Simulation summary

WHf3O8 (Cmmm) by MACE-MPA-0 (machine-learned potential) => volume 12.7 Å³ per atom
Nb2Ti2CN3 (Cmmm, #65) by PET-MAD-S 1.6 (machine-learned potential) => volume 10.4 Å³ per atom
GeSi2O6 (C222, #21), (001) biaxial strain, ε = +0.8% by r2SCAN => volume 14.6 Å³ per atom
NiTiO3 (R3c) by r2SCAN => volume 10.0 Å³ per atom; vs measured: NiTiO3 (R-3): volume 10.11 Å³/atom (diffraction)
HfZr2N3 (P2/m) by PET-MAD-S 1.6 (machine-learned potential) => volume 12.0 Å³ per atom
Ta2O5 (Cmmm), +3% uniaxial strain along [100] by PBE => volume 14.3 Å³ per atom; vs measured: unstrained Ta2O5 (Pmmm): volume 12.73 Å³/atom (diffraction)
ordered Ga1.5In0.5O3 (R3, #146) by GFN1-xTB (tight binding) => volume 11.1 Å³ per atom
Sn3SeTe2 (P-3m1, #164), at p = 2 GPa by PET-OMAD-S (machine-learned potential) => volume 28.2 Å³ per atom
IrRhCo2 (P3m1) by PBEsol => volume 12.3 Å³ per atom
HfSiO4 (I-4m2, #119) by PBE => volume 11.4 Å³ per atom; vs measured: HfSiO4 (I41/amd): volume 10.73 Å³/atom (diffraction)
SrHfRu4Si4 (C2/m), +0.8% biaxial strain in the (010) plane by PET-MAD-S 1.6 (machine-learned potential) => volume 16.4 Å³ per atom
Pt4Co2Ge3 (Amm2, #38), (001) biaxial strain, ε = -0.5% by MACE-MPA-0 (machine-learned potential) => volume 14.4 Å³ per atom